Within r2SCAN+SOC, an I-on-Te substitution (next to 3 Cu and 2 Ti) in a sheet of TiCu2Te3 (16.7% I substitution) is found to have a DOS within ~0.4 eV of EF of 0.573 states/eV per atom.
Within PBEsol, a (100) film of In2AgAu6 (about 9 Å thick, with tin in place of the outermost indium) is found to have a work function φ of 4.52 eV.
SnO2 (I41/amd) was studied in MVS, where its computed bandgap equals 2.84 eV. Experiment gives SnO2 (P42/mnm) a band gap of 3.7 eV (n-type).
A (100)-oriented surface of orthorhombic silver aluminum oxide (13.4 Å thick layer) was studied in PBEsol, where its EA equals 4.95 eV.
Within LDA, the (100) surface of MoCoP (Pnma) (5.7 Å film) is found to have a DOS within ~0.2 eV of EF of 1.017 states/eV per atom.
Within r2SCAN, Ga8SiGe3O4 (C2) is found to have a volume of 16.9 A^3/atom.
A (10-10)-oriented surface of hexagonal AgGdMg (P-62m) (6.6 Å thick layer) was studied in PBEsol (remark: not the ground state; doubtful: the cell's symmetry or starting geometry may have kept it from a lower structure), where its specific surface energy equals 1.51 J m-2.
Within r2SCAN, Cu substituting for Co in Ac2CoSnO6 (C2/m) (1 in 4) (remark: not the ground state) is found to have a total spin moment ms of the cell of 10 μ_B and a largest atomic spin magnetic moment of 2.633 μ_B.
Within r2SCAN, a (10-11)-oriented surface of rhombohedral Al2CuAg2 (R-3m) (4.9 Å thick layer) is found to have a work function φ of 4.31 eV.
Within PBEsol, orthorhombic InLiK2As2 (Cmce) is found to have a volume of 26.2 A^3/atom. When it is measured, the volume is 26.55 Å³/atom (diffraction).
Within PBEsol, an In-on-Ge substitution (9-fold site) in monoclinic Co2CuGe2 (P2/c) (1 in every 12 substituted) (remark: doubtful: it relaxed to a cell whose proportions differ from the given one's by over 8%) is found to have a DOS within ~0.4 eV of EF of 0.617 states/eV per atom, a spin polarisation of the electronic states near the Fermi level of -4.73 %, a total spin moment ms of the cell of 2.376 μ_B and a largest atomic spin magnetic moment of 0.327 μ_B.
cubic Co2Ta (Fd-3m) was studied in HSE06 (remark: doubtful: the cell isn't fully relaxed), where its DOS within ~0.4 eV of EF equals 0.584 states/eV per atom, its spin polarisation of the electronic states near the Fermi level equals -22.52 % and its largest atomic spin magnetic moment equals 2.268 μ_B.
Within PBEsol, a neutral As-on-Sc antisite (next to 3 As and 3 S) in Sc6SbAs3S2 (P-1) (36-atom cell, from the pure elements) is found to have a defect formation enthalpy ΔHf of 4.02 eV.
Within r2SCAN, the (101) surface of LuPb2 (I4/mmm) (10.9 Å film) (remark: doubtful) is found to have a DOS within ~0.2 eV of EF of 0.782 states/eV per atom.
A neutral vacant Ti site in rhombohedral Mo2TiSi2C5 (R3m) (40-atom supercell, elemental reference states) was studied in r2SCAN, where its defect formation enthalpy ΔHf equals 5.24 eV.
A Mo-on-vanadium substitution in triclinic V2Bi4O11 (P-1) (1 in every 4 substituted) was studied in HISS (remark: doubtful: differences from other cells or methods may come from unequal k-meshes, smearings or other settings), where its largest atomic spin magnetic moment equals 0.504 μ_B.